{"formula": "L10 NiFe", "case": "biaxially strained by +2% in the (001) plane", "xc": "DFT-LDA", "magnetic moment [μB/atom]": 1.59, "experimental value": "unstrained Fe0.5Ni0.5 (alloy, Fm-3m): saturation moment per atom = 1.69 μB (experimental value quoted from Swartzendruber et al.)"}
{"formula": "VOSe", "sg": "#65", "xc": "GGA-PBEsol", "magnetic moment [μB/atom]": 0.33}
{"formula": "ScAgCrO₄", "sg": "#74", "xc": "PBE+U", "magnetic moment [μB/atom]": 0.29}
{"formula": "VReS₂Se₂", "sg": "#156", "xc": "PBE+D3(BJ)", "magnetic moment [μB/atom]": 0.08}
{"formula": "perovskite yttrium orthochromite", "xc": "PBE0", "remark": "not the ground state", "magnetic moment [μB/atom]": 0.60}
{"formula": "IrCo₃Si₄", "sg": "#6", "xc": "r²SCAN", "magnetic moment [μB/atom]": 0.16}
{"formula": "PdNi2", "sg": "Immm", "case": "spins ferromagnetic", "xc": "WC", "magnetic moment [μB/atom]": 0.58}
{"formula": "rock-salt ferrous oxide", "xc": "GGA-PBE", "magnetic moment [μB/atom]": 2.00}
{"formula": "Sr₄CrTaO₈", "sg": "#65", "xc": "PBE+U", "magnetic moment [μB/atom]": 0.00}
{"formula": "EuCo₉Ge₄", "sg": "#140", "xc": "PBE+U", "magnetic moment [μB/atom]": 0.01}
{"formula": "CsRbMnH₆", "sg": "#216", "case": "in the CsKMnH₆ lattice", "xc": "GGA-PBE", "magnetic moment [μB/atom]": 0.33}
{"formula": "chromium(III) iodide (CrI₃)", "case": "ultrathin sheet, in-plane εxx = εyy = +3%", "xc": "WC", "magnetic moment [μB/atom]": 0.75}
{"formula": "CrTiCN", "sg": "#160", "case": "biaxially strained by -3% in the (0001) plane", "xc": "optB88-vdW", "remark": "doubtful", "magnetic moment [μB/atom]": 0.24}
{"formula": "Fe8CuNi3", "sg": "P-3m1", "xc": "WC", "remark": "doubtful", "magnetic moment [μB/atom]": 0.46}
{"formula": "MnFeCoNi9", "sg": "Amm2", "xc": "DFT-LDA", "magnetic moment [μB/atom]": 1.10}
{"formula": "CrIr3", "sg": "Pm-3m", "xc": "MS2", "magnetic moment [μB/atom]": 0.33}